Formula, Symmetry, Case, Method, Result, experiment
CdHgTe2, P3m1, -, PW91, volume 35.6 Å³ per atom, -
Ni12PbSn3, "P4/mmm, no. 123", -, GGA-PBE, lattice constant a 3.742 Å; lattice constant c 14.97 Å, -
LaYAl2O6, "R32, no. 155", under biaxial strain of -0.5% in the (0001) plane, revPBE, "energy relative to the unstrained cell 0.696 meV/atom; mean in-plane stress, positive in tension -2.077 GPa", -
LaAgOS, "P3m1, no. 156", -, PET-OMat-S (machine-learned potential), volume 22.3 Å³ per atom, LaAgOS (P4/nmm): volume 18.53 Å³/atom (diffraction)
HfCd2, Fd-3m, -, vdW-DF-C09, volume 20.2 Å³ per atom, -
GaAlN2, "P3m1, no. 156", -1.5% strain applied along the [1-100] axis, GGA-PBEsol, lattice constant a 3.115 Å; lattice constant c 5.108 Å; density 4.777 g/cm³; mean distance to the nearest neighbour 1.903 Å; shortest distance from Ga to its first shell of neighbours 1.925 Å; longest distance from Ga to its first shell of neighbours 1.958 Å, -
L10 FePt, "P4/mmm, no. 123", -, PET-OMat-S (machine-learned potential), bulk modulus 251 GPa, "FePt (L1_0 tetragonal, P4/mmm): bulk modulus 231 GPa (300 K, high-pressure synchrotron powder XRD)"
Pb5Ge2Si5, P3m1, -, GGA-PBE, computed band gap 0.00 eV, -